TlNbOBr4 (space group C2) (at 4 GPa) was studied in r²SCAN+rVV10, where its lattice constant a equals 12.23 Å, its lattice constant b equals 3.891 Å, its lattice constant c equals 7.393 Å, its density equals 6.286 g/cm³, its mean distance to the nearest neighbour equals 2.416 Å and its shortest distance from Nb to its first shell of neighbours equals 1.784 Å. When TlNbOBr4 (C2) is measured, a = 13.049, b = 4.027, c = 7.706 Å (crystal structure determination, on the paper's own axes).

rhombohedral Al2Ga2PSb3 (space group R3m) was studied in DFT (r2SCAN), where its lattice constant a equals 4.242 Å, its lattice constant c equals 41.54 Å, its density equals 4.537 g/cm³ and its mean distance to the nearest neighbour equals 2.550 Å.

Within r²SCAN+D3(BJ), tetragonal Hf3Te2 (space group I4/mmm) (+0.75% biaxial strain in the (001) plane) is found to have a lattice constant a of 3.710 Å, a lattice constant c of 18.13 Å, a density of 10.52 g/cm³, a mean distance to the nearest neighbour of 2.945 Å, a shortest distance from Te to its first shell of neighbours of 2.931 Å and a longest distance from Te to its first shell of neighbours of 3.001 Å. When unstrained Hf3Te2 (I4/mmm) is measured, a = 3.684, c = 17.901 Å (cell quoted from ICSD entry 75936).

Ti2Pd2InGa (space group P-6m2) was studied in DFT (r2SCAN), where its lattice constant a equals 4.534 Å, its lattice constant c equals 5.460 Å, its density equals 8.423 g/cm³ and its mean distance to the nearest neighbour equals 2.631 Å.